First-principles data

[r²SCAN+rVV10, harmonic] thallium(I) chloride (TlCl) [No. 194]: min. optical phonon freq. at Γ (DFT-r2SCAN, neg. if imag.) = 30 cm^-1, r2SCAN maximum zone-center phonon frequency without the nonanalytic correction = 170 cm^-1, lowest r2SCAN phonon frequency at zone-boundary points q = G/2 (negative if imaginary) = -33 cm^-1, largest imaginary phonon frequency (r2SCAN, given as negative, 0 if none) = -33 cm^-1, phonon cutoff frequency from r2SCAN = 181 cm^-1
[r²SCAN, harmonic] sodium zinc antimonide (NaZnSb) [No. 194], element: Na: min. optical phonon freq. at Γ (DFT-r2SCAN, neg. if imag.) = 29 cm^-1, r2SCAN maximum zone-center phonon frequency without the nonanalytic correction = 221 cm^-1, lowest r2SCAN phonon frequency at zone-boundary points q = G/2 (negative if imaginary) = 27 cm^-1, largest imaginary phonon frequency (r2SCAN, given as negative, 0 if none) = 0 cm^-1, phonon cutoff frequency from r2SCAN = 238 cm^-1, centre of gravity of the r²SCAN vibrational density of states = 117 cm^-1
[r²SCAN, harmonic] BiBaLi [No. 194]: min. optical phonon freq. at Γ (DFT-r2SCAN, neg. if imag.) = 55 cm^-1, r2SCAN maximum zone-center phonon frequency without the nonanalytic correction = 313 cm^-1, lowest r2SCAN phonon frequency at zone-boundary points q = G/2 (negative if imaginary) = 31 cm^-1, largest imaginary phonon frequency (r2SCAN, given as negative, 0 if none) = 0 cm^-1, phonon cutoff frequency from r2SCAN = 327 cm^-1, centre of gravity of the r²SCAN vibrational density of states = 137 cm^-1
[r²SCAN, harmonic] CsIBr [No. 139]: min. optical phonon freq. at Γ (DFT-r2SCAN, neg. if imag.) = 17 cm^-1, r2SCAN maximum zone-center phonon frequency without the nonanalytic correction = 171 cm^-1, lowest r2SCAN phonon frequency at zone-boundary points q = G/2 (negative if imaginary) = 6 cm^-1, largest imaginary phonon frequency (r2SCAN, given as negative, 0 if none) = 0 cm^-1, phonon cutoff frequency from r2SCAN = 173 cm^-1, centre of gravity of the r²SCAN vibrational density of states = 62 cm^-1
[r²SCAN+rVV10, harmonic] RbOH·2H2O [I4mm]: min. optical phonon freq. at Γ (DFT-r2SCAN, neg. if imag.) = 100 cm^-1, r2SCAN maximum zone-center phonon frequency without the nonanalytic correction = 3775 cm^-1, lowest r2SCAN phonon frequency at zone-boundary points q = G/2 (negative if imaginary) = 43 cm^-1, largest imaginary phonon frequency (r2SCAN, given as negative, 0 if none) = 0 cm^-1, phonon cutoff frequency from r2SCAN = 3778 cm^-1, centre of gravity of the r²SCAN vibrational density of states = 1052 cm^-1
[r²SCAN, harmonic] beta-boron trioxide: min. optical phonon freq. at Γ (DFT-r2SCAN, neg. if imag.) = 289 cm^-1, r2SCAN maximum zone-center phonon frequency without the nonanalytic correction = 1257 cm^-1, lowest r2SCAN phonon frequency at zone-boundary points q = G/2 (negative if imaginary) = 126 cm^-1, largest imaginary phonon frequency (r2SCAN, given as negative, 0 if none) = 0 cm^-1, phonon cutoff frequency from r2SCAN = 1537 cm^-1, centre of gravity of the r²SCAN vibrational density of states = 726 cm^-1
[r²SCAN+rVV10, harmonic] ScH6B [No. 50]: min. optical phonon freq. at Γ (DFT-r2SCAN, neg. if imag.) = 132 cm^-1, r2SCAN maximum zone-center phonon frequency without the nonanalytic correction = 2440 cm^-1, lowest r2SCAN phonon frequency at zone-boundary points q = G/2 (negative if imaginary) = 74 cm^-1, largest imaginary phonon frequency (r2SCAN, given as negative, 0 if none) = 0 cm^-1, phonon cutoff frequency from r2SCAN = 2462 cm^-1, centre of gravity of the r²SCAN vibrational density of states = 1027 cm^-1
[r²SCAN+D4, harmonic] NbHfTe [No. 129], at: X: min. optical phonon freq. at Γ (DFT-r2SCAN, neg. if imag.) = 28 cm^-1, r2SCAN maximum zone-center phonon frequency without the nonanalytic correction = 238 cm^-1, lowest r2SCAN phonon frequency at zone-boundary points q = G/2 (negative if imaginary) = 14 cm^-1, largest imaginary phonon frequency (r2SCAN, given as negative, 0 if none) = 0 cm^-1, phonon cutoff frequency from r2SCAN = 240 cm^-1, centre of gravity of the r²SCAN vibrational density of states = 130 cm^-1
[r²SCAN, harmonic] calcium fluoride (CaF2) [No. 225]: min. optical phonon freq. at Γ (DFT-r2SCAN, neg. if imag.) = 262 cm^-1, r2SCAN maximum zone-center phonon frequency without the nonanalytic correction = 328 cm^-1, lowest r2SCAN phonon frequency at zone-boundary points q = G/2 (negative if imaginary) = 143 cm^-1, largest imaginary phonon frequency (r2SCAN, given as negative, 0 if none) = 0 cm^-1, phonon cutoff frequency from r2SCAN = 476 cm^-1, centre of gravity of the r²SCAN vibrational density of states = 259 cm^-1 [observed: highest zone-centre phonon = 320 cm⁻¹ (fluorite, Raman spectroscopy)]
[r²SCAN, harmonic] BaGaSn [P-6m2]: min. optical phonon freq. at Γ (DFT-r2SCAN, neg. if imag.) = 62 cm^-1, r2SCAN maximum zone-center phonon frequency without the nonanalytic correction = 196 cm^-1, lowest r2SCAN phonon frequency at zone-boundary points q = G/2 (negative if imaginary) = 34 cm^-1, largest imaginary phonon frequency (r2SCAN, given as negative, 0 if none) = 0 cm^-1, phonon cutoff frequency from r2SCAN = 196 cm^-1, centre of gravity of the r²SCAN vibrational density of states = 103 cm^-1
[r²SCAN, harmonic] Pb2MgTeO6 [R-3]: min. optical phonon freq. at Γ (DFT-r2SCAN, neg. if imag.) = -28 cm^-1, r2SCAN maximum zone-center phonon frequency without the nonanalytic correction = 746 cm^-1, lowest r2SCAN phonon frequency at zone-boundary points q = G/2 (negative if imaginary) = 6 cm^-1, largest imaginary phonon frequency (r2SCAN, given as negative, 0 if none) = -28 cm^-1, phonon cutoff frequency from r2SCAN = 747 cm^-1 [observed: Pb2MgTeO6 (Fm-3m): highest zone-centre phonon = 761 cm⁻¹ (powder, Raman)]
[r²SCAN, harmonic] MnP-type nickel monosilicide [No. 62]: min. optical phonon freq. at Γ (DFT-r2SCAN, neg. if imag.) = 159 cm^-1, r2SCAN maximum zone-center phonon frequency without the nonanalytic correction = 413 cm^-1, lowest r2SCAN phonon frequency at zone-boundary points q = G/2 (negative if imaginary) = 112 cm^-1, largest imaginary phonon frequency (r2SCAN, given as negative, 0 if none) = 0 cm^-1, phonon cutoff frequency from r2SCAN = 413 cm^-1, centre of gravity of the r²SCAN vibrational density of states = 264 cm^-1 [observed: NiSi (Pnma): highest zone-centre phonon = 398 cm⁻¹ (film, Raman scattering at room temperature)]
[r²SCAN+rVV10, harmonic] Li7AsSe2 [No. 139]: min. optical phonon freq. at Γ (DFT-r2SCAN, neg. if imag.) = 98 cm^-1, r2SCAN maximum zone-center phonon frequency without the nonanalytic correction = 452 cm^-1, lowest r2SCAN phonon frequency at zone-boundary points q = G/2 (negative if imaginary) = 57 cm^-1, largest imaginary phonon frequency (r2SCAN, given as negative, 0 if none) = 0 cm^-1, phonon cutoff frequency from r2SCAN = 506 cm^-1, centre of gravity of the r²SCAN vibrational density of states = 259 cm^-1
[r²SCAN+rVV10, harmonic] B8Se6S9 [P63/m]: min. optical phonon freq. at Γ (DFT-r2SCAN, neg. if imag.) = 14 cm^-1, r2SCAN maximum zone-center phonon frequency without the nonanalytic correction = 972 cm^-1, lowest r2SCAN phonon frequency at zone-boundary points q = G/2 (negative if imaginary) = 7 cm^-1, largest imaginary phonon frequency (r2SCAN, given as negative, 0 if none) = 0 cm^-1, phonon cutoff frequency from r2SCAN = 975 cm^-1, centre of gravity of the r²SCAN vibrational density of states = 372 cm^-1
[r²SCAN+rVV10, harmonic] PaOF3 [No. 9]: min. optical phonon freq. at Γ (DFT-r2SCAN, neg. if imag.) = 114 cm^-1, r2SCAN maximum zone-center phonon frequency without the nonanalytic correction = 747 cm^-1, lowest r2SCAN phonon frequency at zone-boundary points q = G/2 (negative if imaginary) = 60 cm^-1, largest imaginary phonon frequency (r2SCAN, given as negative, 0 if none) = 0 cm^-1, phonon cutoff frequency from r2SCAN = 817 cm^-1, centre of gravity of the r²SCAN vibrational density of states = 266 cm^-1
[r²SCAN, harmonic] BeCaC [No. 62]: min. optical phonon freq. at Γ (DFT-r2SCAN, neg. if imag.) = 35 cm^-1, r2SCAN maximum zone-center phonon frequency without the nonanalytic correction = 856 cm^-1, lowest r2SCAN phonon frequency at zone-boundary points q = G/2 (negative if imaginary) = 31 cm^-1, largest imaginary phonon frequency (r2SCAN, given as negative, 0 if none) = 0 cm^-1, phonon cutoff frequency from r2SCAN = 873 cm^-1, centre of gravity of the r²SCAN vibrational density of states = 423 cm^-1